Computed values

Formula  Symmetry  Case  Method  Remark  Result  expt.
2H beta-GaSe  -  -  HSE06@PBE  -  calculated Eg (direct) 1.585 eV  smallest direct gap 1.97 eV (powder, diffuse reflectance)
ordered W₀.₅Mo₀.₅SSe  P6̄m2  biaxially strained by +1% in the (0001) plane, cell otherwise fixed  PET-OMAD-S+D3(BJ) (machine-learned potential)  without LO-TO splitting  top zone-centre optical mode 445 1/cm  -
ordered TiCl₁.₅I₁.₅  Pm  -  vdW-DF-cx  -  magnetization M 0.00 μB/atom  -
ordered Mg₀.₅Hg₁.₅SnSe₄  C2  -  PBE  -  average volume per atom 29.8 Å3/atom  -
ordered Hf₀.₅Zr₀.₅Cl₄  P2  +1% (100) biaxial strain  HSE06@PBE  -  calculated band gap Eg 5.22 eV  -
AlMo  Cmmm  -  revTPSS  -  N(E) within ~0.2 eV of EF 0.544 states/eV per atom; average vF 6.238 10⁵ m/s  -
ordered Ga₀.₅Al₀.₅As₀.₅Sb₀.₅  P3m1  -  SCAN  -  calculated Eg (direct) 0.440 eV  -
anatase HfO₂  -  -  r2SCAN  doubtful: it includes the strain energy of another functional's geometry  energy relative to the Pca21 phase 17.14 meV atom⁻¹  -